Simulation summary

cubic TiPtSi (titanium platinum silicide) [F-43m] was studied in PBEsol, where its unit-cell edge length a equals 5.839 angstrom, its volumetric mass density equals 9.041 g/cc and its avg. NN distance rNN equals 2.529 angstrom.
triclinic SrFe2P4O14 [P-1] (ferromagnetic order) was studied in PBEsol, where its unit-cell edge length a equals 4.818 angstrom, its cell length b equals 7.147 angstrom, its lattice parameter c equals 7.856 angstrom, its volumetric mass density equals 3.521 g/cc and its avg. NN distance rNN equals 1.617 angstrom. In the lab, SrFe2P4O14 (P-1) shows a = 4.795, b = 7.108, c = 7.83 Å (diffraction, on the paper's own axes).
hexagonal intermetallic PdNi3In2 [P-6m2] (biaxial ε∥ = -1%, (0001) plane) was studied in PBEsol, where its unit-cell edge length a equals 4.994 angstrom, its lattice parameter c equals 4.334 angstrom, its volumetric mass density equals 9.085 g/cc, its avg. NN distance rNN equals 2.518 angstrom, its smallest first-neighbour distance of indium equals 2.497 angstrom and its distance from In to its farthest first-shell neighbor equals 2.883 angstrom.
rhombohedral SrAl2ZrO6 (strontium aluminum zirconium oxide) [R32] (at 16 GPa) was studied in PBEsol, where its unit-cell edge length a equals 5.160 angstrom, its lattice parameter c equals 12.38 angstrom, its volumetric mass density equals 5.739 g/cc, its avg. NN distance rNN equals 1.916 angstrom, its smallest first-neighbour distance of aluminum equals 1.822 angstrom and its distance from Al to its farthest first-shell neighbor equals 1.898 angstrom.
indium antimonide was studied in PBEsol, where its unit-cell edge length a equals 6.522 angstrom, its volumetric mass density equals 5.664 g/cc, its avg. NN distance rNN equals 2.824 angstrom and its shortest interatomic distance involving In equals 2.824 angstrom. When it is measured, a = 6.479 Å (298 K) and the density is 5.789 g/cm³ (zinc blende).
Within PBEsol, trigonal HfTa2NbN4 (hafnium tantalum niobium nitride) [P3m1] (P3m1-ordered, unlike-pair fraction 20%) is found to have a unit-cell edge length a of 2.982 angstrom, a lattice parameter c of 11.05 angstrom, a volumetric mass density of 13.45 g/cc and an avg. NN distance rNN of 2.191 angstrom.
Within PBE, calcite-type magnesium carbonate (biaxial ε∥ = +1.5%, (11-20) plane) is found to have a unit-cell edge length a of 4.729 angstrom, a lattice parameter c of 15.40 angstrom, a volumetric mass density of 2.848 g/cc, an avg. NN distance rNN of 1.464 angstrom, a smallest first-neighbour distance of magnesium of 2.126 angstrom and a distance from Mg to its farthest first-shell neighbor of 2.166 angstrom. In the lab, unstrained MgCO3 (magnesite, R-3c) shows a = 4.633, c = 15.013 Å (single crystal, X-ray diffraction) and a density of 3.04 g/cm³.
4H-copper [P63/mmc] (uniaxial strain ε = +1.5% along [11-20]) was studied in LDA, where its unit-cell edge length a equals 2.483 angstrom, its lattice parameter c equals 8.102 angstrom, its volumetric mass density equals 9.646 g/cc, its avg. NN distance rNN equals 2.482 angstrom, its smallest first-neighbour distance of copper equals 2.482 angstrom and its distance from Cu to its farthest first-shell neighbor equals 2.526 angstrom. In experiments on unstrained Cu (fcc, Fm-3m), the density is 8.93 g/cm³.